DFT results

Task: estimate the HSE06+D3(BJ) result for P_Si in Cu1 O3 Si1 [Pmma] (25% P) (remark: not the ground state; doubtful: the run may have ended in a false, metastable or unconverged electronic or spin state).
Answer: theoretical maximum gap around the Fermi energy 2.019 eV, theoretical electronic gap between occupied and empty levels 0.000 eV and highest spin moment of any atom 0.587 μB
Experimentally, undoped Cu1 O3 Si1 (dehydrated dioptase, R-3) has a band gap of 3.52 eV (powder, 300 K, UV-VIS reflectance).

Q: What does optB88-vdW give for Pb1 S4 Tl2 Zr1 [C2/c]?
A: The theoretical maximum gap around the Fermi energy is 0.941 eV and the theoretical electronic gap between occupied and empty levels is 0.941 eV.

Q: What does RS-DDH give for Sn substituting for Al in SrAlNbO5 [C2/c] (1 in 4)?
A: The theoretical maximum gap around the Fermi energy is 3.571 eV, the theoretical electronic gap between occupied and empty levels is 1.240 eV, the total magnetization of the cell is 1 μB and the highest spin moment of any atom is 0.125 μB.

Q: What does r2SCAN give for Al1 As3 In2 [P63mc]?
A: The theoretical maximum gap around the Fermi energy is 0.713 eV and the theoretical electronic gap between occupied and empty levels is 0.713 eV.

Q: What does HSE06 give for Ca_Ga in wolframite-type GaTaO4 (1 in 4)?
A: The theoretical maximum gap around the Fermi energy is 4.407 eV, the theoretical electronic gap between occupied and empty levels is 0.517 eV, the total magnetization of the cell is 1 μB and the highest spin moment of any atom is 0.274 μB.
Measurements on undoped GaTaO4 (P2/c) find a band gap of 4.61 eV (powder, diffuse reflectance).

Task: estimate the HSE06 result for V_Se[0] (site 2 of 2) in Ge5 S2 Se2 Te1 [Cm] (30-atom cell) (remark: doubtful: the cells may differ in a second way, such as a distortion that only some of them made, so their differences needn't come from the stated change).
Answer: theoretical maximum gap around the Fermi energy 0.427 eV and theoretical electronic gap between occupied and empty levels 0.427 eV

Q: What does r2SCAN50 give for Al6 Ga4 P5 Sb5 [P1]?
A: The theoretical maximum gap around the Fermi energy is 2.748 eV and the theoretical electronic gap between occupied and empty levels is 2.748 eV.

Q: What does HSE06 give for V_Pd[0] (4-fold site) in Ag1 O2 Pd1 [C2/m] (24-atom cell)?
A: The theoretical maximum gap around the Fermi energy is 0.407 eV, the theoretical electronic gap between occupied and empty levels is 0.350 eV and the highest spin moment of any atom is 0.351 μB.